Calculated properties

Q: What does the study of a defect (r2SCAN+rVV10, against HSE06's band edges) give for interstitial H in BiSb3Se6 [Pmn21]?
A: The mid-gap defect formation energy in the most favourable chemical-potential limit is 1.03 eV.

Task: estimate the PBE result for In5Hg5As6Se4 [P-4m2].
Answer: theoretical VBM–CBM gap 0.00 eV

Task: estimate the r²SCAN result for indium oxyhydroxide [Pmn21].
Answer: atomic volume 10.0 Å³ per atom
Experiment gives InO(OH) (Pmn21) a volume of 9.80 Å³/atom (diffraction).

Task: estimate the r²SCAN result for Co2NiGa3 [Cmmm].
Answer: atomic volume 11.8 Å³ per atom